Calculated properties

We ran r2SCAN+rVV10 on Y4C2I5 [C2/m] and found that its bulk modulus is 36 GPa.
When the (110) face of ScZn11Al [C2/m] is calculated with r²SCAN, the surface energy is 0.97 J/m2.
When Tl3AsSe4 [Pnma] is calculated with DD-RSH-CAM with spin-orbit coupling, the theoretical excess of the least direct gap over the band gap by DD-RSH-CAM is 0.08 eV.
When Gd5Si2BO13 [Pm] is calculated with HSE, the theoretical least direct gap is 6.19 eV and the theoretical band gap with spin-orbit coupling is 6.02 eV.
When Ca8BiIn15O32 [R-3m] (treated as non-magnetic) is calculated with r2SCANh, the formation energy is -2.21 eV/atom.
When the (010) surface of YSeF [Cmcm] is calculated with r²SCAN, the surface energy is 0.40 J/m2.
When the (010) surface of Hf2ZrO [Cc] is calculated with r2SCAN+rVV10, the surface energy is 2.26 J/m2.
When the (111) face of CrB-type manganese monoboride is calculated with RPBE, the adsorption energy of O by RPBE is -0.67 eV.
We ran HSE on gadolinium orthoaluminate perovskite and found that its theoretical band gap is 6.92 eV. In the lab, it shows an optical gap of 7.08 eV (host exciton energy).
When YAgTe2 [P-421m] is calculated with r2SCAN+rVV10, the volume is 29.3 Å³/atom.
When Ti3ZnN [Cmcm] is calculated with r²SCAN, the bulk modulus is 160 GPa.
We ran r²SCAN on Li3Nd3Te2O12 [Ia-3d] and found that its volume is 12.5 Å³/atom.
When the (110) face of Ti3Co5B2 [P4/mbm] is calculated with r²SCAN, the surface energy is 2.92 J/m2.
When MnFe3Ga2 [Cmmm] is calculated with r²SCAN, the mean energy of a set of vacancies is 1.42 eV.
When O vacancy in LuTaO4 [P2/c] is calculated with the study of a defect (r2SCAN, against HSE06's band edges), the mid-gap formation energy of an O vacancy at the oxygen-poor limit is -0.18 eV.
We ran GGA-PBEsol on 2H-copper scandium oxide and found that its bulk modulus is 149 GPa.
We ran r2SCAN+rVV10 on ordered MoTe1.5Se0.5 [P63/mmc] and found that its bulk modulus is 41 GPa.
We ran r²SCAN on the (001) surface of MgHf [P4/nmm] (remark: on (001), next to Mg) and found that its energy of H2O's fragments side by side in r2SCAN is -1.97 eV.
When orthorhombic silicon(IV) sulfide is calculated with r²SCAN, the volume is 26.6 Å³/atom. Experiment gives SiS2 (Ibam) a volume of 24.65 Å³/atom (diffraction).
We ran r2SCAN+rVV10 on the (11-1) face of IrBi2 [P21/c] and found that its work function is 4.05 eV.
We ran r²SCAN on ZrTa3N6 [Ia-3] and found that its net magnetic moment is 0.00 μB/atom.
We ran r2SCAN+rVV10 on the (103) face of Ba4BiAsO [I4mm] (remark: may be polar) and found that its surface energy is 0.73 J/m2.
When Tl4GeS4 [Cc] is calculated with r²SCAN, the bulk modulus is 17 GPa.
When HoAsSe [Pnma] is calculated with r2SCAN+rVV10 (remark: 4f moments left out), the net magnetic moment is 0.00 μB/atom.
When Pd21Ge8 [I41/a] is calculated with r²SCAN, the shear modulus is 33 GPa and the Young's modulus is 94 GPa.
When LuSn3 [Cmcm] is calculated with r²SCAN, the theoretical band gap is 0.00 eV.
We ran HSE on NaGeSbO5 [C2/c] and found that its theoretical least direct gap is 4.18 eV and its theoretical band gap with spin-orbit coupling is 4.19 eV.
When CdAu2GeTeSe3 [Cm] is calculated with the study of doping limits (r2SCAN+rVV10, against HSE06's band edges), the n-type doping limit below the conduction-band bottom is 0.65 eV.
We ran r²SCAN on Fe6Ga2C [P4/mmm] and found that its elongation of the equilibrium shape is 1, its flatness of the equilibrium shape is 1.11, its share of the equilibrium shape on its main form of face is 25 %, its mean surface energy of the equilibrium shape is 2.02 J/m², its formation energy of a 5 nm particle is 0.180 eV per atom and its sphericity of the equilibrium shape is 0.94.
When Ca16Sn15O46(CO2) [P-1] is calculated with r2SCANh, the formation energy is -2.41 eV/atom.
When Ti5P3 [P63/mcm] is calculated with r²SCAN, the density is 4.77 g/cm³, the energy above competing phases is 33 meV/atom, the cohesive energy is 5.40 eV/atom and the states at Fermi level is 0.87 per eV per atom. In experiments on it, the density is 4.82 g/cm³ (X-ray).
We ran r²SCAN on PrIrSb [Pnma] and found that its density is 11.02 g/cm³, its energy above competing phases is 15 meV/atom and its states at Fermi level is 0.48 per eV per atom.